Simulation summary

Calculations on barium hexafluoroplumbate (BaPbF6) (R-3m) with B3LYP yield a theoretical energy gap of 5.5 eV.

Calculations on Ga5AlN4As2 (P3m1) (keeping the Ga5AlN4P2 lattice) with SCAN yield a theoretical energy gap of 0.0 eV.

Calculations on Mg3GeTe4 (I-42m) with DFT-LDA yield a theoretical energy gap of 1.1 eV.

With r2SCAN+rVV10, we obtain for SrYPt2 (Amm2) a theoretical energy gap of 0.0 eV.

Calculations on Ga5N2AsSb2 (R3m) with HISS yield a theoretical energy gap of 0.0 eV.

With hybrid DFT (HSE06), we obtain for MgB2C2 (Pnnm) (at p = 20 GPa) a theoretical energy gap of 1.6 eV.

With r2SCANh, we obtain for CsKH2I4 (I422) a theoretical energy gap of 4.8 eV.

With DFT (PBEsol), we obtain for Al6GaP3As4 (R3m) a theoretical energy gap of 1.1 eV.

With HISS+SOC, we obtain for CsRbAu2F8 (Imm2) a theoretical energy gap of 5.8 eV.

Calculations on PdTeSe4 (P2/m) with SCAN yield a theoretical energy gap of 0.0 eV.

Calculations on Mn2FeAl3 (P4/mmm) (strained +4.5% in shear between [001] and [110]) with PBEsol+SOC yield a theoretical energy gap of 0.0 eV.

With CAM-B3LYP, we obtain for Cd2HgZn3O6 (P3m1) (keeping the Mg2HgZn3O6 lattice) a theoretical energy gap of 3.3 eV.

Calculations on PbSi4C2Ge3 (Imm2) with hybrid DFT (HSE06) yield a theoretical energy gap of 0.0 eV.

With optB88-vdW, we obtain for SrAgSn3 (I4mm) a theoretical energy gap of 0.0 eV.

With HISS, we obtain for FeNi3B2 (Fmm2) (remark: not the ground state) a theoretical energy gap of 0.0 eV.

Calculations on PbSbO2I (Cmcm) with evGW0@r2SCAN yield a theoretical energy gap of 2.7 eV. As measured, PbSbO2I (alloy, I4/mmm) has a band gap of 2.48 eV (UV/Vis diffuse reflectance).